First-principles data

Ag₂TaTi (P6̄m2, No. 187) | PET-OMAD-S (machine-learned potential) | bulk modulus B0 137 GPa
InAlP2 (P3m1), -4.5% biaxial strain in the (0001) plane | DFT (PBE) | direction-averaged hole mass mh (harmonic mean) 0.294 m_e | E_strain 49.46 meV atom⁻¹ | mean biaxial stress (tension positive) -7.909 GPa
B1 ZrN, biaxially strained by -1.5% in the (001) plane | r2SCAN meta-GGA | average volume per atom 12 Å³ per atom; vs measured: unstrained ZrN (Fm-3m): volume 11.99 Å³/atom (diffraction)
Na3As-type Na₃Sb, (0001)-plane biaxial strain: +2%, cell clamped out of plane | rSCAN | computed lowest direct bandgap 0.760 eV; vs measured: Na3Sb (hexagonal, Na3As type, P63/mmc): band gap 1.1 eV (n-type)
MoTi (Pm3̄m, No. 221) | AM05 | N(E) within ~0.2 eV of EF 1.676 states/eV per atom | mean carrier speed at the Fermi energy 4.302 10⁵ m/s
3C-SiC (F-43m), at 8 GPa | r2SCAN meta-GGA | average volume per atom 10 Å³ per atom; vs measured: SiC (F-43m) at ambient pressure: volume 10.35 Å³/atom (diffraction)
B3 AlAs, (001)-plane biaxial strain: -2.25%, cell clamped out of plane | HSE06 hybrid DFT | computed bandgap energy 2.1 eV; vs measured: unstrained AlAs (F-43m): band gap 2.17 eV (298 K)
rutile SnO2 (P42/mnm), -2% biaxial strain in the (001) plane | GW (G0W0 from PBE) | computed bandgap energy 2.6 eV; vs measured: unstrained SnO2 (P42/mnm): band gap 3.6 eV (bulk)
β-Li₃N (P6₃/mmc, No. 194) | r2SCAN meta-GGA | average volume per atom 8 Å³ per atom; vs measured: Li3N (P6/mmm): volume 11.36 Å³/atom (diffraction)
Li2AgSn (F-43m) | DFT (PBEsol) | c44 50.32 GPa | ν (Hill average) 0.287
TiZrN₂ (P4/nmm, No. 129), (2+2) SL | PBE+SOC | N(E) within ~0.4 eV of EF 0.385 states/eV per atom
MoTa₂N₃ (P6̄m2, No. 187) | r2SCAN meta-GGA | c33 751.3 GPa | c44 170.2 GPa | ν (Hill average) 0.259 | longitudinal acoustic velocity (polycrystalline average) 6.950 km/s | aggregate shear-wave velocity VS 3.962 km/s | Debye temperature derived from elastic moduli 597.5 K
AlInPAs (P3m1, No. 156) | PET-MAD-S 1.6+D3(BJ) (machine-learned potential) | average volume per atom 24 Å³ per atom
WC-type NbN (P6̄m2, No. 187), uniaxial strain ∥ [112̄0]: +1% | DFT (PBE) | N(E) within ~0.2 eV of EF 0.116 states/eV per atom | E_strain 1.637 meV atom⁻¹ | longitudinal stress in uniaxial tension (+) or compression (−) 4.767 GPa
CdPb (P4/mmm) | DFT (PBEsol) (remark: doubtful: the cell and its end members may not have kept one structure) | alloy formation energy referenced to the Fm3̄m phases of lead and cadmium 62.86 meV atom⁻¹
AlLaGe (P4/nmm, No. 129) | WC | enthalpy of formation -0.5 eV atom⁻¹
KAuTe (P63/mmc) | DFT (PBEsol) | c44 10.57 GPa | ν (Hill average) 0.277 | longitudinal acoustic velocity (polycrystalline average) 2.882 km/s | aggregate shear-wave velocity VS 1.602 km/s | Debye temperature derived from elastic moduli 169.6 K
rock-salt LiBr (Fm-3m) | DFT (PBE) | ν (Hill average) 0.241 | longitudinal acoustic velocity (polycrystalline average) 3.703 km/s | aggregate shear-wave velocity VS 2.163 km/s | Debye temperature derived from elastic moduli 259.2 K; vs measured: Poisson's ratio 0.259 (rock salt, 300 K, Hill average of single-crystal elastic constants, ultrasonic pulse), longitudinal speed of sound 3.613 km/s (rock salt, 300 K, Hill average of single-crystal elastic constants, ultrasonic pulse), transverse speed of sound 2.072 km/s (NaCl structure, polycrystal, derived from elastic constants and density, VRH average), Debye temperature 249 K (NaCl structure, 298 K, from elastic constants)
1T-SnS₂ | HSE06 hybrid DFT | computed lowest direct bandgap 2.682 eV; vs measured: smallest direct gap 2.88 eV (CdI2 type, single crystal, forbidden direct transitions, optical absorption)
AlNb (I4₁/amd, No. 141) | DFT (PBEsol) | bulk modulus B0 153 GPa
Li2HCl (P4/mmm) | DFT (PBEsol) | Hill shear modulus 26.97 GPa | Young's modulus E in the Hill approximation 64.16 GPa | maximum zone-centre vibrational frequency of the computational cell 642.5 cm-1 | ν (Hill average) 0.189 | longitudinal acoustic velocity (polycrystalline average) 6.700 km/s | aggregate shear-wave velocity VS 4.148 km/s
TaN (P63/mmc) | r2SCAN meta-GGA | N(E) within ~0.2 eV of EF 0.239 states/eV per atom | orientationally averaged unscreened plasma frequency 4.852 eV | free-carrier plasma energy in the ab plane 5.011 eV | ωp ∥ c 4.517 eV | directionally averaged resistivity–mean free path product 15.85 10⁻¹⁶ Ω m² | resistivity–mean free path product in the basal plane 15.49 10⁻¹⁶ Ω m²
cubic diamond (C), biaxially strained by -1% in the (001) plane | Tersoff (force field) | E_strain 4.279 meV atom⁻¹ | mean biaxial stress (tension positive) -12.32 GPa
TiZnO₃ (R3̄, No. 148), with the lattice vectors of CdTiO₃ | optB88-vdW | computed lowest direct bandgap 3.088 eV; vs measured: unstrained TiZnO3 (R-3): band gap 3.1 eV
half-Heusler NiScSb, at p = 10 GPa | DFT (PBEsol) | frequency of the lowest Γ-point optical mode (negative values denote imaginary frequencies) 232.6 cm-1 | average κL at 300 K 24.13 W/m-K | mean κ_lat of the monoisotopic crystal at T = 300 K 25.15 W/m-K; vs measured: NiScSb (F-43m) at ambient pressure: thermal conductivity 8.1 W/(m K) (295 K, measured total)
Ni3Sn-type InTi₃ | DFT (PBEsol) | average volume per atom 17 Å³ per atom
Zn₂SeS (P4̄m2, No. 115) | PET-OMAD-S (machine-learned potential) | bulk modulus B0 69 GPa
Al₂BeC₂ (P3̄m1, No. 164) | r2SCAN meta-GGA | direction-averaged hole mass mh (harmonic mean) 0.498 m_e
B32 InNa | DFT (PBEsol) | a-axis lattice constant 7.312 Å | calculated density 4.683 g cm⁻³ | mean distance to the closest neighbouring atom 3.166 Å; vs measured: a = 7.3 Å (NaTl type), density 4.7 g/cm³ (B32)
ZnSiN₂ (P3m1, No. 156) | DFT (PBEsol) | c13 92.94 GPa | c33 405.1 GPa | c44 73.69 GPa | ν (Hill average) 0.282 | longitudinal acoustic velocity (polycrystalline average) 8.032 km/s | aggregate shear-wave velocity VS 4.428 km/s
zinc-blende CdS (F-43m), +1% biaxial strain in the (111) plane | revPBE+D3(BJ) | computed bandgap energy 1.2 eV; vs measured: unstrained CdS (sphalerite, F-43m): band gap 2.42 eV (298 K)
rock salt NaI | DFT (PBEsol) (remark: without LO-TO splitting) | highest optical phonon frequency at Γ 118 cm-1; vs measured: NaI (Fm-3m): highest zone-centre phonon 115 cm⁻¹ (film, far-infrared transmission)